{"formula": "tetragonal AgSrZn", "sg": "P4/nmm", "xc": "r2SCAN+rVV10", "cell volume per atom [Å3/atom]": 25}
{"formula": "GaAl5Sb6", "sg": "C222", "xc": "LDA", "cell volume per atom [Å3/atom]": 28}
{"formula": "tetragonal Cu₂NbNi", "sg": "P4mm", "xc": "r2SCAN-L", "cell volume per atom [Å3/atom]": 13}
{"formula": "cubic Co₂Nb", "sg": "Fd3̄m", "xc": "HSE12s", "cell volume per atom [Å3/atom]": 12, "expt.": "volume 12.95 Å³/atom (diffraction)"}
{"formula": "cubic Ag₇Sn", "sg": "Fm3̄m", "xc": "MACE-MPA-0 (machine-learned potential)", "cell volume per atom [Å3/atom]": 19}
{"formula": "triclinic Br₂ClCu₂HgI", "sg": "P1", "xc": "GGA-PBEsol", "cell volume per atom [Å3/atom]": 27}
{"formula": "tetragonal cadmium germanium nitride", "sg": "I4̄2d", "xc": "PET-MAD-S 1.6 (machine-learned potential)", "cell volume per atom [Å3/atom]": 13}
{"formula": "monoclinic As₃Mg₂Sb", "sg": "C2", "xc": "GGA-PBEsol", "cell volume per atom [Å3/atom]": 25}